DFT results

crystal  symmetry  case  measured  functional  computed band gap [eV]
CsRbH₄P₂O₈  #6  -  -  HSE06@PBE  6.8
BN  -  atomically thin sheet  -  rSCAN  5.2
cubic V₄GaS₈  -  (001) surface plane, t_film = 14.6 Å  bulk V4GaS8 (cubic lacunar spinel, F-43m): band gap = 0.26 eV (single crystal, 300 K, infrared reflectivity)  r2SCAN  0.0
V₂B₃  #63  (001) surface plane, t_film = 7.5 Å  -  PBE  0.0
LuVAs₂Cl₂  #6  atomically thin sheet, 2 layers thick  -  r2SCAN+rVV10  0.4
rhombohedral Bi  R-3m  -  smallest direct gap = 0.01 eV (semimetal, gap at L point, approximate)  LDA (VWN)  0.0
Cs₂CaZnBr₆  #225  -  -  PBE  2.5
LaNbO₄  #88  (001) surface plane, t_film = 5.9 Å  LaNbO4 (C2/c): optical gap = 4.35 eV (from a fit that allows for excitons, at an unstated temperature, by diffuse reflectance, on a powder)  PBE0@PBE  7.1
wurtzite ZnTe  #186  (112̄0) surface plane, t_film = 6.4 Å  ZnTe (P63mc): optical gap = 3.13 eV (nanostructure, 1.5 nm, (11-20) face, UV-Vis absorption)  HSE06@PBE  2.7
TiReSi  #189  (101̄0) surface plane, t_film = 7.9 Å  -  r2SCAN  0.0
ordered GeS₀.₅Se₀.₅  #11  atomically thin sheet, 4 layers thick  bulk GeS0.5Se0.5 (alloy, Pnma): band gap = 1.38 eV (polarised absorption and photoreflectance)  LDA  1.0
MgZnGe₂O₆  #146  -  -  LDA  2.7
chalcopyrite CuGaSe₂  -  -  band gap = 1.63 eV  PBE  0.2
Cr₂CN  #164  -  -  WC  0.0
CaBrCl  #10  -  -  PBEsol+SOC  4.7
GeSb2Te4  R3m  sheet, 1 layer  -  r2SCAN  0.5